Computed values

Within PBE, tetragonal MnRuPt₃Ni₃ [P4mm, no. 99] is found to have an average DOS within approximately ±0.2 eV of the Fermi level of 1.248 states/eV per atom, a degree of spin polarisation around E_F of -13.50 % and a largest atomic spin magnetic moment of 3.598 μB. Experiment gives ZnSe (F-43m) a shear modulus of 28.5 GPa (polycrystal), a Young's modulus of 67 GPa (zincblende), a C11 of 80.96 GPa (cubic, single crystal, 298 K), a C12 of 48.81 GPa (cubic, single crystal, 298 K, constant E) and a C44 of 40 GPa. zinc-blende ZnSe [F-43m] was studied in Stillinger-Weber (force field), where its VRH shear modulus G equals 26.92 GPa, its Young's modulus (Voigt–Reuss–Hill average) equals 70.62 GPa, its elastic tensor component C11 equals 92.64 GPa, its elastic tensor component C12 equals 47.44 GPa and its elastic tensor component C44 equals 30.26 GPa. Within PBEsol0, trigonal Cu₂AlGaSe₄ [P3̄m1, no. 164] is found to have a theoretical minimum direct band gap of 1.931 eV. Within PBEsol, tetragonal Nb₂Pt₃Co₃ [P4̄m2, no. 115] (at the lattice parameters of Nb₂Ru₃Co₃) is found to have a mean NN distance of 2.608 Å and a Pt-site bond length averaged over the 12 nearest neighbours of 2.644 Å. tetragonal LaAgBiSb [P4/nmm, no. 129] was studied in MACE-MPA-0 (machine-learned potential), where its elastic tensor component C44 equals 32.86 GPa. orthorhombic PbGe₇ [Pmm2, no. 25] was studied in MACE-MPA-0 (machine-learned potential), where its lowest zone-center optical phonon frequency (negative if imaginary) equals 34.88 1/cm. Within optB88-vdW, tetragonal PtHgSeTe [P4/mmm, no. 123] is found to have a formation enthalpy of 0.04 eV atom⁻¹. Within PW91, orthorhombic InCuO [Cmme, no. 67] (remark: doubtful) is found to have an average DOS within approximately ±0.2 eV of the Fermi level of 0.098 states/eV per atom. TaNbSb2 [Imm2] was studied in PET-MAD-S 1.6 (machine-learned potential), where its volume equals 21.4 Å^3/atom. In the lab, Ir (Fm-3m) shows a shear modulus of 210 GPa (fcc, 293 K), a Young's modulus of 517 GPa (polycrystal, annealed), a C11 of 580 GPa (single crystal, 300 K) and a C12 of 242 GPa (single crystal, 300 K). Within PBEsol, iridium is found to have an average DOS within approximately ±0.2 eV of the Fermi level of 0.895 states/eV per atom, an average electron speed at the Fermi level of 8.080 10⁵ m/s, a VRH shear modulus G of 243.7 GPa, a Young's modulus (Voigt–Reuss–Hill average) of 604.5 GPa, an elastic tensor component C11 of 643.0 GPa and an elastic tensor component C12 of 260.2 GPa. Within PBEsol, tetragonal MgGeSi₂N₄ [I4̄, no. 82] (at a pressure of 8 GPa) is found to have a volume of 10.8 Å^3/atom. GaAlP2 [Pmc21] (+2.25% shear strain between [010] and [001]) was studied in GLLB-SC, where its conduction-band effective mass equals 0.32 m0. Within r2SCAN, In2B2P3As [R3m] is found to have a ρ_calc of 4.636 g cm⁻³, a mean NN distance of 2.183 Å, an a of 3.702 Å, a cell length c of 37.95 Å and a B-site bond length averaged over the 4 nearest neighbours of 2.150 Å. Within r2SCAN, MoAl2 [I4/mmm] is found to have a volume of 15.2 Å^3/atom. orthorhombic Fe₂CoPtB₂ [Fmm2, no. 42] (at the lattice parameters of Fe₂CoNiB₂) was studied in LDA, where its mean NN distance equals 2.064 Å and its Pt-site bond length averaged over the 15 nearest neighbours equals 2.422 Å. Within PBEsol, Mg2GeSiN4 [Pc] is found to have a ρ_calc of 3.806 g cm⁻³, a mean NN distance of 1.843 Å, an a of 5.086 Å, a b of 5.387 Å, a cell length c of 8.275 Å and an angle β between the conventional lattice vectors a and c of 127.8 deg. Within PBE+U, monoclinic RbKMn₂F₈ [C2/m, no. 12] is found to have a largest atomic spin magnetic moment of 3.850 μB. Within rev-vdW-DF2, tetragonal CuFeOTe [P4/nmm, no. 129] ((001) plane strained biaxially by +2.4%) is found to have an a of 3.972 Å, a cell length c of 9.416 Å, a ρ_calc of 5.879 g cm⁻³, a mean NN distance of 2.310 Å, a minimum distance from Cu to its nearest neighbors of 2.624 Å and a longest Cu bond length in the first coordination shell of 2.809 Å. Within PBE, hexagonal cesium trichlorochromate(II) [P6₃/mmc, no. 194] (at the lattice parameters of CsCuCl₃) is found to have a net spin moment of 0.80 μB per atom. Within PBE, orthorhombic Ge₂NBr [Pmn2₁, no. 31] (remark: doubtful: it includes the strain energy of another functional's geometry) is found to have a formation enthalpy of -0.05 eV atom⁻¹. trigonal MnFe₂Ni₉ [P3̄m1, no. 164] was studied in SevenNet-0 (machine-learned potential), where its bulk modulus B equals 180 GPa. hexagonal SrLa₃As₃S [P6̄m2, no. 187] was studied in RPBE (remark: doubtful: it includes the strain energy of another functional's geometry), where its formation enthalpy equals -1.43 eV atom⁻¹. Within r2SCAN+rVV10, hexagonal B₃N₂As [P6̄m2, no. 187] (remark: doubtful: the gap is so narrow that the bands may be inverted) is found to have a conduction-band effective mass of 0.13 m0. GaP [R-3m] was studied in PBEsol, where its lowest zone-center optical phonon frequency (negative if imaginary) equals 69.24 1/cm. Within HSE06, a two-dimensional crystal of MoSSe (uniaxial ε = +1.2% along the shortest lattice translation) is found to have a theoretical minimum direct band gap of 1.975 eV. Within PBEsol, orthorhombic NbRuRhCo [Pmmm, no. 47] is found to have a longest Ru bond length in the first coordination shell of 2.679 Å. Within PBE, Ag3BO3 [R-3c] is found to have a formation enthalpy of -0.89 eV atom⁻¹. tetragonal Mn₂AuSi [P4/mmm, no. 123] was studied in LDA, where its average DOS within approximately ±0.4 eV of the Fermi level equals 0.812 states/eV per atom and its largest atomic spin magnetic moment equals 2.026 μB. Within PBE+D2, rhombohedral NbMo [R3̄m, no. 166] is found to have a formation enthalpy of 0.28 eV atom⁻¹. Within GW (G0W0@PBE), SnSi3C4 [P3m1] (+3% biaxial strain in the (0001) plane) is found to have a theoretical band gap of 2.03 eV. Within PBE, α-quartz GeO2 [P3221] is found to have an E − E(P3121) of 0.00 meV/atom. Within r2SCAN, rhombohedral RuCo₃Ni [R3m, no. 160] is found to have a formation enthalpy of 0.11 eV atom⁻¹.